DFT results

According to DFT-LDA, the (100) surface of SiGeN2O in P21 (14.3 Å film) has a theoretical minimum direct band gap of 3.247 eV.
At the DFT-LDA level, the (11$\bar{2}$0) trigonal Si$_3$Ge$_2$Sn surface in P3m1 (hydrogen-terminated film, 4.0 Å thick) shows a theoretical minimum direct band gap of 2.033 eV.
At the PBE+rVV10L level, wurtzite aluminium phosphide shows a theoretical minimum direct band gap of 2.317 eV. Measurements on AlP (zincblende, F-43m) find a smallest direct gap of 3.63 eV (4 K, optical).
According to HSE06@PBE, monoclinic Si$_2$AsP in Cm has a theoretical minimum direct band gap of 1.277 eV.
At the HSE06@PBE level, a (11-20) film of CdHgS2 (about 8 Å thick ({110} on the underlying cubic axes), with Te for the outermost S) shows a theoretical minimum direct band gap of 1.379 eV.
According to HSE03, the (111) surface of diamond-cubic Ge in Fd-3m (6.7 Å film, hydrogen-capped) has a theoretical minimum direct band gap of 1.091 eV.
According to PBE+D3(BJ), a two-dimensional structure of hexagonal GaS (gallium monosulfide) in P$\bar{6}$m2 (4-layer stack) has a theoretical minimum direct band gap of 1.862 eV. When bulk GaS (P63/mmc) is measured, the smallest direct gap is 2.83 eV (single crystal, 298 K, peak position, possibly excitonic, reflection peak).
At the DFT (PBEsol) level, the (10-10) surface of 2H-SiC in P63mc (10.6 Å film, hydrogen-capped) shows a theoretical minimum direct band gap of 3.060 eV. In experiments on bulk SiC (cubic, F-43m), the smallest direct gap is 6.0 eV (300 K).
At the DFT (PBEsol) level, the (11$\bar{2}$0) wurtzite SiGe surface (hydrogen-terminated film, 5.9 Å thick) shows a theoretical minimum direct band gap of 2.464 eV.
At the HSE06@PBE level, the (010) surface of orthorhombic ZnSiN2 in Pna21 (15.6 Å film) shows a theoretical minimum direct band gap of 4.329 eV.
According to HSE06@PBE, the (010) surface of BaAg2SnSe4 in I222 (11.6 Å film) has a theoretical minimum direct band gap of 1.903 eV.
According to hybrid DFT (HSE06), the (110) antifluorite lithium sulphide surface in Fm$\bar{3}$m (6.1 Å thin film) has a theoretical minimum direct band gap of 4.313 eV.
According to hybrid DFT (HSE06), rock-salt potassium fluoride has a theoretical minimum direct band gap of 8.364 eV. When KF (Fm-3m) is measured, the band gap is 11.0 eV (NaCl structure, approximate value).
According to DFT (PBE), the (100) tetragonal Al$_3$PAs$_2$ surface in I$\bar{4}$m2 (8.0 Å thin film) has a theoretical minimum direct band gap of 1.658 eV.
At the DFT (PBE) level, the (11$\bar{2}$0) trigonal SnGe$_3$ surface in P3m1 (hydrogen-terminated film, 8.4 Å thick) shows a theoretical minimum direct band gap of 1.006 eV.
At the LAK level, rhombohedral GeSb$_2$Te$_4$ (GST-124) in R3m (remark: doubtful: the gap is so narrow that the bands may be crossed or inverted) shows a theoretical minimum direct band gap of 0.072 eV.
According to HSE06@PBE, monoclinic H$_4$SnN$_2$F$_2$ in C2/m has a theoretical minimum direct band gap of 4.677 eV.
At the hybrid DFT (HSE06) level, the (10-10) surface of Al6As5P in P31m (18.1 Å film) shows a theoretical minimum direct band gap of 2.331 eV.
At the DFT (PBE) level, a (0001) slab of LaCl$_3$ (lanthanum(III) chloride) (t ≈ 9 Å, outermost Cl atoms replaced with I) shows a theoretical minimum direct band gap of 2.243 eV.
According to revPBE, the (110) B1 scandium mononitride surface (6.3 Å thin film) has a theoretical minimum direct band gap of 1.128 eV. In experiments on bulk ScN (rock-salt, Fm-3m), the smallest direct gap is 2.1 eV.
At the PBE+D3(BJ) level, α-V2O5 in Pmmn shows a theoretical minimum direct band gap of 2.073 eV. Measurements on it find a smallest direct gap of 2.3 eV (powder, diffuse reflectance).
According to DFT (PBEsol), the (100) orthorhombic Zn$_2$CdS$_3$ surface in Cmc2$_1$ (5.9 Å thin film) has a theoretical minimum direct band gap of 2.619 eV.
According to DFT (PBE), the (010) orthorhombic SrTaNO$_2$ surface in Pmc2$_1$ (5.7 Å thin film) has a theoretical minimum direct band gap of 3.150 eV. Experimentally, bulk SrTaNO2 (perovskite, I4/mcm) has a band gap of 2.2 eV.
According to hybrid DFT (HSE06), gamma-InSe in R3m has a theoretical minimum direct band gap of 1.029 eV. Measurements on it find a smallest direct gap of 1.35 eV (rhombohedral).